KSbO3-type La3Ir3O11: calculated and measured properties

Volume: calculated: DFT (r2SCAN) 12.61 Å³/atom | expt.: 12.60 Å³/atom (diffraction)
Band gap: calculated: hybrid DFT (HSE06) 0.00 eV; DFT (r2SCAN) 0.00 eV | expt.: 0.04 eV (single crystal, thermal activation of resistivity); 0.06 eV (onset of infrared optical conductivity below about 50 K)